Task: estimate the HLE16 result for NaBaOH (P4/nmm).
Answer: relative permittivity ε_r (electronic contribution, averaged over directions) 3.203, long-wavelength refractive index n_∞ averaged over polarisation directions 1.790 and extraordinary minus ordinary refractive index 0.050

Task: estimate the HSE06+D3 result for triclinic C₈H₈ClNO₆ (P-1) (at 2 GPa).
Answer: electron effective mass m* 2.23 m_0

Task: estimate the SG4 result for hexagonal CuZr₆Te₂ (P-62m).
Answer: mean atomic volume 20.8 Å³/atom

Q: What does DFT (PBEsol) give for orthorhombic NbLu₃O₇ (Cmcm) (on the lattice of La3NbO7) (remark: without LO-TO splitting)?
A: The highest-frequency Γ mode without LO–TO splitting is 844 cm-1.

Task: estimate the HSE06 hybrid DFT result for orthorhombic VPbO₃ (Pnma) (on the lattice of CaVO3).
Answer: calculated bandgap energy 0.00 eV

Task: estimate the r2SCAN meta-GGA result for Ba3SrGe2O8 (Amm2).
Answer: mean atomic volume 14.4 Å³/atom

Q: What does BLYP give for tetragonal Al₂Au₅Ca₂ (P4/mmm)?
A: The mean atomic volume is 22.4 Å³/atom.

Task: estimate the r2SCAN meta-GGA result for monoclinic SnCd₂Ag₄GeS₈ (Pm) (at 4.5 GPa).
Answer: a 6.604 Å, lattice parameter b 7.670 Å, unit-cell parameter c 7.004 Å, mass density 5.168 g/cm3, mean distance to the closest neighbouring atom 2.356 Å and smallest first-neighbour distance of silver 2.436 Å

Task: estimate the optPBE-vdW result for rhombohedral BiKSTe (R3m).
Answer: hole eff. mass (directional harmonic avg.) 0.376 m_0

Q: What does GLLB-SC give for scheelite ZrGeO₄ (-1.5% biaxial strain in the (001) plane, other dimensions held) (remark: doubtful)?
A: The hole eff. mass (directional harmonic avg.) is 1.529 m_0.

Q: What does r2SCAN meta-GGA give for hexagonal Ni₇V (P-6m2)?
A: The formation energy per atom is -0.04 eV atom⁻¹.

Q: What does DFT-LDA give for SrPb2Te3 (Immm)?
A: The electron effective mass m* is 0.14 m_0.

Task: estimate the DFT (PBEsol) result for RbRuTe2 (C2/c) (at 1.5 GPa).
Answer: mean atomic volume 29.7 Å³/atom

Q: What does r2SCAN+rVV10 give for monoclinic Pb₇SnSe₄Te₄ (Pm) (-0.8% biaxial strain in the (010) plane)?
A: The a is 8.851 Å, the lattice parameter b is 4.480 Å, the unit-cell parameter c is 13.26 Å, the mass density is 8.007 g/cm3, the mean distance to the closest neighbouring atom is 3.079 Å and the smallest first-neighbour distance of tin is 2.980 Å.

Task: estimate the DFT (PBEsol) result for MoP (P63/mmc) (+2% biaxial strain in the (0001) plane).
Answer: mean atomic volume 14.5 Å³/atom
When unstrained MoP (P-6m2) is measured, the volume is 14.35 Å³/atom (diffraction).

Task: estimate the r2SCAN+D3(BJ) result for AuAgBr5 (C2/m) (+0.8% biaxial strain in the (100) plane).
Answer: mean atomic volume 32.1 Å³/atom

Q: What does LAK give for cubic AlN (F-43m) (at 9 GPa)?
A: The mean atomic volume is 10.1 Å³/atom.
Experimentally, AlN (P63mc) at ambient pressure has a volume of 10.43 Å³/atom (diffraction).

Task: estimate the HSE06 hybrid DFT result for K5AuBi2 (R-3m).
Answer: calculated min. direct gap 0.979 eV, G_H 5.76 GPa, E_VRH 15.32 GPa, stiffness matrix element C11 29.17 GPa, stiffness matrix element C12 12.26 GPa and stiffness matrix element C13 3.83 GPa

Q: What does MACE-MPA-0 (machine-learned potential) give for monoclinic SnHfCa₂PN₃ (Pm)?
A: The lowest optical phonon frequency at Γ (imaginary shown as negative) is 90.18 cm-1.

Task: estimate the r2SCAN meta-GGA result for triclinic SnHgCu₂Se₂Te₂ (P1) (P1 order with 50% unlike pairs).
Answer: mean atomic volume 27.6 Å³/atom

Task: estimate the r2SCAN meta-GGA result for monoclinic Pb₄Ge₇C₅ (Pm).
Answer: mean atomic volume 19.9 Å³/atom

Task: estimate the WC result for tetragonal Ag₂BeF₄ (I-42m).
Answer: calculated bandgap energy 1.39 eV

Task: estimate the DFT (PBEsol) result for monoclinic Cr₁₀W (C2/m) (+1% biaxial strain in the (010) plane).
Answer: mean atomic volume 11.8 Å³/atom

Q: What does r2SCAN meta-GGA give for monoclinic W₂Al₂O₇ (C2/m) (at 5 GPa)?
A: The N(E) within ~0.4 eV of E_F is 0.210 states/eV per atom.

Q: What does HSE06 hybrid DFT give for monoclinic Ta₂BaSe₂S₄ (Cm) (at 1 GPa)?
A: The electron effective mass m* is 1.02 m_0.

Q: What does DFT (PBEsol) give for monoclinic Bi₄CaSrBa₂Cu₄ (C2/m)?
A: The lowest optical phonon frequency at Γ (imaginary shown as negative) is 43.35 cm-1.

Task: estimate the r2SCAN meta-GGA result for orthorhombic Ga₂STe₂ (Imm2).
Answer: hole eff. mass (directional harmonic avg.) 0.444 m_0, G_H 18.66 GPa, E_VRH 45.35 GPa, polycrystalline Poisson's ratio ν (Hill average) 0.215 and longitudinal sound speed in the polycrystalline material 3.255 km/s

Q: What does vdW-DF3-opt2 give for tetragonal CdSrRb₂P₂ (P-4m2)?
A: The mean atomic volume is 30.8 Å³/atom.

Task: estimate the DFT-LDA result for NaHg (Pm-3m) (at 4 GPa).
Answer: mean atomic volume 20.0 Å³/atom
Measurements on NaHg (Cmcm) at ambient pressure find a volume of 25.26 Å³/atom (diffraction).

Q: What does HSE06+D3 give for orthorhombic CSe₂ (Cmce) (at 0.5 GPa)?
A: The a is 6.702 Å, the lattice parameter b is 5.799 Å, the unit-cell parameter c is 9.239 Å, the mass density is 3.144 g/cm3, the mean distance to the closest neighbouring atom is 1.687 Å and the closest interatomic contact involving carbon is 1.687 Å.

Task: estimate the HSE06 hybrid DFT result for cubic Al₂In₆O (Fm-3m).
Answer: N(E) within ~0.2 eV of E_F 0.386 states/eV per atom

Task: estimate the PET-OMat-S (machine-learned potential) result for rhombohedral Bi₇Al₅Ga₂ (R3m).
Answer: stiffness matrix element C44 18.42 GPa, polycrystalline Poisson's ratio ν (Hill average) 0.264, longitudinal sound speed in the polycrystalline material 3.272 km/s, transverse elastic wave velocity in the polycrystal 1.854 km/s and Debye temperature (elastic) 190.1 K